DFT results

| compound | space group | case | measured | method | remark | result |
|---|---|---|---|---|---|---|
| monoclinic C₄H₆ | C2/m, No. 12 | - | - | rVV10 | doubtful | hole effective mass (harmonic mean over directions) 1.289 m_e |
| trigonal Al₄CoNi | P3m1, No. 156 | - | - | DFT (LDA) | doubtful: it includes the strain energy of another functional's geometry | E_f -0.24 eV/atom |
| monoclinic Pb₃SeSn₂Te₄ | Cm, No. 8 | - | - | DFT (PBEsol) | doubtful: it relaxed to a cell whose proportions differ from the given one's by over 8% | V/N 31.4 Å3/atom |
| tetragonal CoHf₄P | P4/mcc, No. 124 | - | - | DFT (PBEsol) | - | density of states within about 0.4 eV of the Fermi energy 0.884 states/eV per atom |
| rhombohedral Hf₄N₃ | R3̄m, No. 166 | (0001) in-plane biaxial strain of +3% | - | vdW-DF-cx | - | density of states within about 0.2 eV of the Fermi energy 0.358 states/eV per atom |
| AlLiF6 | Fm-3m | - | - | SevenNet-l3i5 (machine-learned potential) | - | lowest zone-centre optic mode frequency (negative when imaginary) 72.95 cm⁻¹ |
| tetragonal Al₂NiRu₂ | I4mm, No. 107 | +2.4% uniaxial strain parallel to [001] | - | DFT (PBEsol) | - | computed band gap 0.00 eV |
| Pb5Zn2Se3Te4 | Imm2 | - | - | PET-MAD-S 1.6 (machine-learned potential) | - | V/N 30.2 Å3/atom |
| tetragonal ordered Hf₀.₅Ti₁.₅P | I4mm, No. 107 | - | - | hybrid DFT (HSE06) | - | E_f -1.18 eV/atom |
| monoclinic NaO₈P₃ | C2/m, No. 12 | uniaxial ε_[001] = -3%, ε_⊥ = 0 | - | G0W0+BSE | - | binding energy E_b of the lowest-energy direct exciton 1.441 eV; refractive index at 589 nm including excitonic effects 1.605 |
| Mo2CrN | P63/mmc | - | - | DFT (PBEsol) | - | total magnetic moment per atom 0.26 μ_B/atom |
| tetragonal ordered PbHf₀.₅Ti₀.₅O₃ | P4/mmm, No. 123 | - | - | QSGW | - | computed band gap 3.22 eV |
| IrCo8 | I4/mmm | at 4 GPa | - | PET-OMat-S (machine-learned potential) | - | V/N 11.0 Å3/atom |
| tetragonal BaTiO3 | P4mm | -2.4% uniaxial strain along [110] | unstrained BaTiO3 (P4mm): volume = 12.85 Å³/atom (diffraction) | vdW-DF-C09 | - | V/N 12.6 Å3/atom |
| orthorhombic N₃NiSr₃ | Cmcm, No. 63 | - | - | N12 | - | density of states within about 0.4 eV of the Fermi energy 0.610 states/eV per atom; largest local magnetic moment (spin contribution) 0.353 Bohr magnetons |
| Fe8Ag | I4/mmm | -2.4% biaxial strain in the (001) plane | - | DFT (PBEsol) | - | V/N 11.7 Å3/atom |